DFT results

formula  space group  case  theory  volume [Å³/atom]  experimental value
Cl2CuF2Y  P4mm, tetragonal  -  r2SCAN+rVV10  16.9  -
BiScO3 (bismuth scandate)  P4mm, tetragonal  -  rev-vdW-DF2  14.5  BiScO3 (C2): volume 13.73 Å³/atom (diffraction)
CdSeTeZn  P3m1, trigonal  -  Stillinger-Weber (force field)  28.1  -
hcp copper  -  ε_biax = +2% in the (0001) plane  LDA  11.2  unstrained Cu (Fm-3m): volume 11.81 Å³/atom (diffraction)
beta-tridymite silicon dioxide  P6_3/mmc, hexagonal  under 2 GPa pressure  Vashishta (force field)  16.3  SiO2 (P63/mmc) at ambient pressure: volume 15.23 Å³/atom (diffraction)
Ge3Hf3N8  Pm, monoclinic  -  PBE  14.7  -
Li8O6V  R-3, rhombohedral  ε_biax = +2% in the (0001) plane  PBE  8.5  -
AgGaO2 (silver gallium oxide)  P3m1, trigonal  -  SevenNet-l3i5 (machine-learned potential)  13.9  AgGaO2 (Pna21): volume 13.59 Å³/atom (293 K, diffraction)